DFT results

| formula | space group | method | remark | average volume per atom [Å3/atom] | lab value |
|---|---|---|---|---|---|
| Heusler TiRu$_2$Si | - | BLYP | - | 14 | - |
| Ba3Zr2S7 | P42/mnm | r2SCAN0 | - | 27 | volume = 26.32 Å³/atom (153 K, diffraction) |
| CsInTe2 | C2/c | revPBE+D3 | it relaxed far from the starting structure | 42 | volume = 42.56 Å³/atom (293 K, diffraction) |
| La2MgTiO6 | P21/c | DFT (r2SCAN) | - | 12 | volume = 12.10 Å³/atom (diffraction) |